Computed values

R-niobium(V) oxide by r²SCAN → modulus of rigidity (G) 55 GPa, tensile modulus 148 GPa [measured: Nb2O5 (P2/m): shear modulus = 58.5 GPa (polycrystal, 295 K, sonic resonance); Nb2O5 (phase not stated): Young's modulus = 180 GPa (298 K)]
ScVCoB6 [Pmma] by r²SCAN → modulus of rigidity (G) 212 GPa, tensile modulus 499 GPa
α-titanium monoxide by GGA-PBEsol → modulus of rigidity (G) 114 GPa, tensile modulus 291 GPa
RuGe [Pnma] by r²SCAN → modulus of rigidity (G) 87 GPa, tensile modulus 227 GPa